Simulation summary

compound & space group & system & theory & remark & result & experiment \\
\hline
CuNbVO6 & P1 & - & GGA-PBEsol & - & lattice constant a 3.713 Å; lattice constant b 4.982 Å; lattice constant c 6.835 Å; density 4.217 g/cm³; mean distance to the nearest neighbour 1.793 Å & - \\
PdSn & P63/mmc & - & PET-MAD-S 1.6 (machine-learned potential) & - & lowest optical phonon at the zone centre (negative if imaginary) 107.0 cm⁻¹ & - \\
delafossite AgAlO2 & R-3m & - & HSE & - & lattice constant a 2.889 Å; lattice constant c 18.33 Å; density 6.273 g/cm³; mean distance to the nearest neighbour 1.966 Å & a = 2.89, c = 18.27 Å (3-layer polytype, powder) \\
wurtzite InAs & P63mc & under biaxial strain of -3% in the (0001) plane & PET-OMAD-S (machine-learned potential) & - & mean lattice thermal conductivity at 300 K 16.50 W/(m K); lattice thermal conductivity across the c axis at 300 K 15.28 W/(m K); lattice thermal conductivity along the c axis at 300 K 18.95 W/(m K); mean lattice thermal conductivity at 300 K with a single isotope of each element 16.52 W/(m K) & InAs (P63mc): thermal conductivity = 14 W/(m K) (nanostructure, 70 nm, along c, 295 K, 3-omega on suspended single nanowires) \\
TiRhCuGa & F-43m & cell parameters taken from TiRhCuSn & GGA-PBEsol & - & lowest optical phonon at the zone centre (negative if imaginary) 59.95 cm⁻¹ & - \\
Sr2Zn2BiSbF2 & P4mm & cell parameters taken from Ba2Zn2BiSbF2 & r²SCAN & without LO-TO splitting & highest zone-center phonon 221 cm-1 & - \\
MgSc2Zr & P4/mmm & - & WC & - & formation energy -0.05 eV/atom & - \\
In4GaAl3P8 & P-4m2 & - & BLYP & - & calculated band gap 0.97 eV & - \\
TaRuPtCu & Pmmm & - & GGA-PBEsol & - & resistivity at 300 K 10.3 μΩ cm & - \\
ilmenite-type ZnSnO3 & R-3 & uniaxial strain ∥ [0001]: +1.2% & WC & without LO-TO splitting & highest zone-center phonon 600 cm-1 & - \\
Li2SnBr6 & R-3 & at 4 GPa & rVV10 & - & volume 23.4 Å³/atom & - \\
Li2La4Pd3Pt3 & I4/mmm & - & PET-MAD-S 1.6 (machine-learned potential) & - & volume 20.9 Å³/atom & - \\
CuBC4N4 & P-43m & under biaxial strain of -2.4% in the (001) plane & GW (G0W0 from r2SCAN) & - & calculated smallest direct gap 5.227 eV & - \\
InGa2AlSb4 & P-42m & - & CAM-B3LYP & - & calculated band gap 2.86 eV & - \\
NiAgC4N4 & Cmcm & - & r2SCAN+D3(BJ) & - & lattice constant a 10.17 Å; lattice constant b 10.24 Å; density 2.810 g/cm³; mean distance to the nearest neighbour 1.319 Å & - \\
SrAl2O4 & C2 & - & AM05 & - & calculated band gap 4.24 eV & SrAl2O4 (P21): band gap = 6.5 eV \\
BaCo2Ge2 & I4/mmm & - & GGA-PBEsol & - & volume 18.8 Å³/atom & - \\
In7As2Sb5 & R3m & - & revPBE0 & - & volume 33.6 Å³/atom & - \\
MgCdZn2Te2S2 & P2 & - & DFT-LDA & - & electron effective mass 0.12 m_e & - \\
Na2MoOF5 & I4mm & - & HSE & - & lowest optical phonon at the zone centre (negative if imaginary) -96.57 cm⁻¹ & - \\
Sc2GaAl & Fm-3m & - & HSE & without LO-TO splitting & highest zone-center phonon 283 cm-1 & - \\
ZnTl2SnAs4 & I-42m & - & GGA-PBEsol & without LO-TO splitting & highest zone-center phonon 218 cm-1 & - \\
TaNiCuAl & F-43m & - & r²SCAN & - & density of states within about 0.2 eV of the Fermi level 0.436 states/eV per atom; mean Fermi velocity 4.739 10⁵ m/s; shear modulus (Hill average) 62.07 GPa; Young's modulus (Hill average) 168.2 GPa; elastic constant C11 237.3 GPa; elastic constant C12 171.2 GPa & - \\
Mg6CuAg & I4/mmm & - & r²SCAN & - & volume 19.5 Å³/atom & - \\